DFT (PBEsol) predicts that CaOsPtSi₂ (#119) has a ΔEf of -0.80 eV atom⁻¹. When unstrained PdSe2 (orthorhombic puckered pentagonal layered, Pbca) is measured, the highest zone-centre phonon is 271.5 cm⁻¹ (300 K, Raman). r2SCAN meta-GGA gives 1T-PdSe₂ (uniaxial strain ∥ [0001]: -1%) (remark: without LO-TO splitting) a maximum zone-center phonon frequency (no LO-TO splitting) of 230 cm⁻¹. DD-r²SCANH predicts that K₂Na₂HgAs₂ (#166) has a calculated energy band gap of 1.91 eV. AM05 gives Sr₂NaLaIr (#123) (cell parameters taken from Sr₂CaLaIr) a DOS within ~0.2 eV of EF of 0.600 states/eV per atom. r2SCAN meta-GGA predicts that In₂NP (#156) ((0001) plane strained biaxially by -1.5%) has a strain along the (0001) plane normal of 1.058 %. r2SCAN meta-GGA predicts that SrAl₂C₂ (#164) ((0001) plane strained biaxially by -1%) has a cell volume per atom of 13.9 A^3/atom. optB86b-vdW predicts that AlB2-type HfB2 (P6/mmm) has a DOS within ~0.4 eV of EF of 0.098 states/eV per atom, a directionally averaged bare plasma frequency of 4.729 eV, a bare in-plane plasma frequency ωp,ab of 4.793 eV, a ħω_p,c of 4.598 eV, a direction-averaged ρλ of 21.50 10⁻¹⁶ Ω m² and a bulk resistivity × MFP, basal plane of 21.00 10⁻¹⁶ Ω m². HSE06 hybrid DFT gives ordered Ge₀.₅Si₀.₅C (#160) a calculated energy band gap of 1.13 eV. HSE06 hybrid DFT gives HfRh2Pd (P4/mmm) a ΔEf of -0.91 eV atom⁻¹. HSE06 hybrid DFT predicts that SnGe2O6 (Ima2) (on the lattice of SnSi2O6) has a calculated energy band gap of 4.53 eV. rSCAN gives Al₂CO (#122) a calculated energy band gap of 2.32 eV. r2SCAN meta-GGA gives ordered Ga₀.₅Al₀.₅N (#122) ((001) plane strained biaxially by -1.5%) (remark: without LO-TO splitting) a maximum zone-center phonon frequency (no LO-TO splitting) of 745 cm⁻¹. PET-OMAD-S+D3(BJ) (machine-learned potential) gives YSc₃S₆ (#8) an isotropic shear modulus μ (Hill approximation) of 22.64 GPa, a modulus of elasticity (Hill average) of 58.26 GPa, an ω_max(Γ) of the simulation cell of 355.2 cm⁻¹, an excess enthalpy over a mechanical mixture of P3̄m1 Sc₂S₃ and P3̄m1 Y₂S₃ of 14.23 meV/atom and a Poisson's ratio νH in the Hill approximation of 0.286. HSE06+D3 gives InCl₂Br (#8) a cell volume per atom of 29.6 A^3/atom. r²SCAN+rVV10 predicts that MnCuZn6 (P4/mmm) has a DOS within ~0.2 eV of EF of 0.268 states/eV per atom, a spin polarization P close to the Fermi level of -24.14 % and a maximum atom-resolved spin moment of 3.616 μB. DFT (PBEsol) gives Ce3GaO (Pm-3m) a cell volume per atom of 21.2 A^3/atom. DFT-LDA gives ordered BCl₁.₅I₁.₅ (#6) (external pressure of 1.5 GPa) a calculated energy band gap of 2.50 eV. In the lab, Ge0.25Si0.75 (alloy, amorphous) shows a thermal conductivity of 0.76 W/(m K) (film, differential 3-omega). DFT (PBEsol) predicts that ordered Ge₀.₂₅Si₀.₇₅ (#115) (external pressure of 2 GPa) (remark: doubtful: two programs disagree under PBEsol) has a lattice thermal conductivity parallel to c (300 K) of 65.13 W/(m·K). DFT (PBEsol) predicts that KRb₃BrCl₃F₄ (#38) has an isotropic shear modulus μ (Hill approximation) of 8.45 GPa, a modulus of elasticity (Hill average) of 22.44 GPa, an ω_max(Γ) of the simulation cell of 413.9 cm⁻¹, an excess enthalpy over a mechanical mixture of Amm2 KRb₃Cl₄F₄ and Amm2 KRb₃Br₄F₄ of -0.266 meV/atom, a Poisson's ratio νH in the Hill approximation of 0.328 and an aggregate compressional wave velocity VP of 3.217 km/s. HSE06 hybrid DFT gives ordered In₀.₅Ga₀.₅P₀.₅As₀.₅ (#160) a calculated energy band gap of 0.76 eV. optB88-vdW gives TaGa (#11) a DOS within ~0.4 eV of EF of 0.270 states/eV per atom. DFT (PBEsol) predicts that ScInBiO₂ (#107) ((001) plane strained biaxially by +1.2%) has a cell volume per atom of 18.2 A^3/atom. PBE0 gives Hg2Zn3S5 (R3m) (+1% uniaxial strain along [11-20]) a calculated smallest valence-to-conduction band gap at the same k-point of 2.220 eV, a strain energy per atom of 0.460 meV/atom and a σ_uniaxial (tensile > 0) of 0.664 GPa. optPBE-vdW predicts that ordered GaTe₀.₅Se₀.₅ (#187) has a cell volume per atom of 29.1 A^3/atom.